Computed values

## MnCrOCl5 (space group P1)
r2SCAN+rVV10 results
formation energy: -1.5 eV per atom

## Hf$_{2}$SrRaO$_{6}$ (space group No. 51)
HSE06 results
theoretical band gap: 5.3 eV

## double perovskite CrFeBi$_{2}$O$_{6}$
r2SCAN+U results
shear modulus: 58 GPa
Young's modulus: 151 GPa

## Fe$_{2}$Ba$_{2}$O$_{5}$ (space group No. 4)
r2SCAN results
largest atomic moment: 3.43 μB
magnetisation: 0.00 T
lead of parallel spins over the best other order: -336.4 meV per magnetic atom
expt.: BaFeO2.5 (monoclinic vacancy-ordered perovskite, P21/c): ordered moment = 4.2 μB (for Fe, 300 K, neutron powder diffraction)

## VTi$_{2}$Sb (space group No. 40)
r2SCAN results
shear modulus: 36 GPa
Young's modulus: 99 GPa

## PtPdTa (space group No. 40)
r2SCAN results
magnetic moment: 0.0 μB per atom

## Ti$_{2}$N$_{2}$BrCl (space group No. 59)
r2SCAN+D3 results
volume: 17 Å³ per atom

## TaCuF$_{8}$ (space group No. 12)
r2SCAN results
remark: the magnetic order is undecided
largest atomic moment: 1.03 μB
magnetisation: 0.18 T
lead of parallel spins over the best other order: 3 meV per magnetic atom

## Hg3GaBr4 (space group P-1)
r2SCAN+rVV10 results
magnetic moment: 0.0 μB per atom

## Mo4CrB14 (space group R-3m), no spin
PBE results
formation energy: -0.3 eV per atom

## Ac2FeAlO6 (space group Cmmm)
r2SCAN+U results
volume: 12 Å³ per atom

## Ti$_{2}$NiSrO$_{6}$ (space group No. 146)
r2SCAN+U results
largest atomic moment: 1.71 μB
magnetisation: 0.00 T
lead of parallel spins over the best other order: -2.5 meV per magnetic atom

## Mg$_{3}$Cs$_{4}$F$_{10}$ (space group No. 139)
HSE06 results
theoretical band gap: 8.7 eV

## Mn$_{2}$CoBr$_{6}$ (space group No. 58)
r2SCAN+U results
density: 4.55 g/cm³
energy above competing phases: 55 meV/atom

## ZnCoSe$_{2}$O$_{6}$ (space group No. 5)
r2SCAN+U results
magnetic moment: 0.0 μB per atom

## Sn$_{4}$RuMg (space group No. 140)
r2SCAN results
magnetic moment: 0.0 μB per atom